## vacancy-ordered double perovskite Rb2PtBr6, on the lattice of K2PtBr6
HSE06@PBE results
theoretical lowest direct bandgap: 2.191 eV

## ordered La4N2Te1.5Se1.5 (Pm, no. 6)
DFT-PBE results
theoretical band gap: 0.73 eV

## Mn6PtNi (P4/mmm, no. 123)
DFT (LDA) results
magnetic moment per atom: 0.15 μB per atom

## marcasite-type OsP2 (Pnnm)
DFT (LDA) results
V/N: 14.5 Å³ per atom
measured: volume 14.45 Å³/atom (120 K, diffraction)